DFT results

[PET-OMat-S (machine-learned potential)] GaAl2BP4 in Imm2: formation energy per atom = -0.05 eV/atom
[PBEsol] Pb5S2SeTe2 in I4mm, +3% biaxial strain in (110), no Poisson relaxation (remark: doubtful): orientationally averaged effective hole mass (harmonic average) = 0.238 m_0
[PBEsol] CdSnO3 in R-3c, (0001) plane strained biaxially by -1%: computed energy band gap = 0.84 eV; vs experimental value: unstrained CdSnO3 (Pnma): band gap 3.0 eV (powder)
[PBEsol] KCN in R3m: electron effective mass m* = 0.93 m_0
[r2SCAN] Ba3SiO in Pm-3m: compression modulus = 43 GPa
[HSE06] RbNa5As2 in Immm: average volume per atom = 32.1 Å³ per atom
[HSE06] Ba2GdSbO6 double perovskite: computed energy band gap = 5.64 eV; vs experimental value: band gap 4.46 eV (UV-Vis reflectance)
[RPA@r²SCAN] TiMoS2Te2 in P-6m2 (remark: doubtful: it includes the strain energy of another functional's geometry): formation energy per atom = -0.83 eV/atom